Task: estimate the HSE06+D3 result for C7H9NO2S in P1 (remark: doubtful).
Answer: me* 2.53 m₀

Task: estimate the r²SCAN+SOC result for CaAg6Ge2 in P4/mmm.
Answer: calculated band gap 0.00 eV

Q: What does HSE give for ScBiSe3 in P-1 (on the lattice of ScBiS3)?
A: The calculated band gap is 1.62 eV.

Task: estimate the GGA-PBEsol result for FeZn6 in Fm-3m (no spin).
Answer: volume per atom 13.9 Å³ per atom

Task: estimate the MACE-MPA-0 (machine-learned potential) result for Ag4CuCl5 in R3m.
Answer: Hill-averaged shear modulus GH 3.25 GPa, E_Hill 9.42 GPa, C11 33.05 GPa, C12 25.29 GPa, C13 31.19 GPa and C33 59.15 GPa

Task: estimate the vdW-DF-C09 result for Cu3AsSe4 in P-43m (-3% uniaxial strain along [001], other dimensions held).
Answer: electronic density of states near the Fermi level (within about 0.2 eV) 0.447 states/eV per atom, total energy per atom referenced to zero strain 5.266 meV atom⁻¹ and uniaxial stress (+ tensile, − compressive) -2.695 GPa

Task: estimate the r²SCAN result for NbRuCoGa in F-43m (on the lattice of NbRuCoAl).
Answer: C12 187.9 GPa, C44 112.8 GPa, maximum site-projected spin moment 1.189 μ_B, Poisson's ratio (Voigt–Reuss–Hill average) 0.340, isotropic aggregate VP 5.795 km s⁻¹ and transverse sound velocity vt of the polycrystalline aggregate 2.852 km s⁻¹

Q: What does HSE give for RuAg2O2F4 in C2/m (-3% biaxial strain in the (010) plane, other dimensions held)?
A: The calculated band gap is 1.91 eV.

Task: estimate the r²SCAN result for Li4IrAuIn2 in P-6m2.
Answer: volume per atom 18.0 Å³ per atom

Q: What does GGA-PBEsol give for Y4AsSb2Se in Cmmm?
A: The electronic density of states near the Fermi level (within about 0.4 eV) is 0.266 states/eV per atom and the total energy with respect to the P2/m-ordered phase is 19.83 meV atom⁻¹.

Task: estimate the GGA-PBEsol result for zinc germanium nitride in R3m.
Answer: C44 70.23 GPa, Poisson's ratio (Voigt–Reuss–Hill average) 0.294, isotropic aggregate VP 6.752 km s⁻¹, transverse sound velocity vt of the polycrystalline aggregate 3.645 km s⁻¹ and ΘD (elastic) 535.9 K

Q: What does MGGAC give for C6H4BrNO in P2_1/c (at 2 GPa)?
A: The calculated band gap is 3.15 eV.

Task: estimate the PET-OMat-S (machine-learned potential) result for Al2NP in R3m (at 6 GPa).
Answer: volume per atom 14.5 Å³ per atom

Task: estimate the r²SCAN result for Mo4Cr3WMn4Ga4 in P-43m (remark: doubtful).
Answer: volume per atom 14.6 Å³ per atom

Q: What does r²SCAN give for Pb4Sn2S3Se3 in Cm (-1% biaxial strain in the (100) plane)?
A: The total energy per atom referenced to zero strain is 0.953 meV atom⁻¹ and the mean in-plane normal stress in the tension-positive convention is -0.431 GPa.

Task: estimate the rev-vdW-DF2 result for a sheet of aluminum monoselenide (-1% biaxial strain in its plane).
Answer: ionization potential (IP) 6.15 eV

Task: estimate the GGA-PBEsol result for Mg2TiS4 in P-3m1.
Answer: orientationally averaged effective hole mass (harmonic average) 0.881 m₀, Hill-averaged shear modulus GH 19.43 GPa, E_Hill 52.19 GPa, C11 75.40 GPa and C12 38.89 GPa

Q: What does GGA-PBEsol give for Zn3Se2Te in I-4m2 (remark: doubtful)?
A: The low-frequency dielectric constant is 11.0.

Task: estimate the rVV10 result for C2H6Cl5SeTa in Cmc2_1 (-2% biaxial strain in the (001) plane) (remark: doubtful).
Answer: me* 4.07 m₀

Task: estimate the PBEsol+DMFT result for Sn2CrTe2F2 in P-4m2 (+1.5% biaxial strain in the (001) plane) (remark: not the ground state).
Answer: highest long-lived on-site d-electron moment in the paramagnetic (PM) phase 4.390 μ_B and largest instantaneous d-shell magnetic moment 4.474 μ_B

Task: estimate the LDA+U result for hexagonal rubidium hexafluoromanganate(IV) (spins ferromagnetic).
Answer: maximum site-projected spin moment 2.877 μ_B

Task: estimate the GGA-PBEsol result for CuS2F in C222_1.
Answer: volume per atom 15.2 Å³ per atom

Q: What does PBEsol+DMFT give for β-dimolybdenum nitride?
A: The highest long-lived on-site d-electron moment in the paramagnetic (PM) phase is 0.113 μ_B, the largest instantaneous d-shell magnetic moment is 1.735 μ_B and the quasiparticle mass renormalisation is 1.146.

Q: What does r²SCAN give for Sc4AuNi2Zn in R-3m?
A: The volume per atom is 17.3 Å³ per atom.

Q: What does AM05 give for AlB2-type manganese diboride (+1.12% shear strain between [1-100] and [0001])?
A: The magnetization M is 0.00 Bohr magnetons per atom.
In the lab, unstrained MnB2 (AlB2 type, P6/mmm) shows a saturation moment per atom of 0.0833 μB (bulk magnetic measurements).

Q: What does r²SCAN give for Y3Ir3Sn in Cmcm?
A: The electronic density of states near the Fermi level (within about 0.4 eV) is 0.638 states/eV per atom.

Task: estimate the rev-vdW-DF2 result for SeOCl2 in P21/m.
Answer: volume per atom 23.9 Å³ per atom

Q: What does HSE give for Ba2OTe in P4/nmm?
A: The calculated band gap is 2.66 eV.
When it is measured, the optical gap is 2.93 eV (for light polarised perpendicular to c, at an unstated temperature, by optical absorption, on a thin flake of a single crystal).

Task: estimate the r²SCAN+rVV10 result for In5AlN3P3 in P3m1.
Answer: calculated band gap 0.00 eV

Q: What does PET-OMat-S (machine-learned potential) give for CaFeSn in P4/nmm?
A: The E_form is -0.20 eV per atom.

Task: estimate the CHGNet 0.3.0+D3(BJ) (machine-learned potential) result for Sn2S3Se in C2/m (+1% biaxial strain in the (001) plane).
Answer: volume per atom 23.1 Å³ per atom

Task: estimate the LDA result for Ni3Ag in Pmm2.
Answer: magnetization M 0.37 Bohr magnetons per atom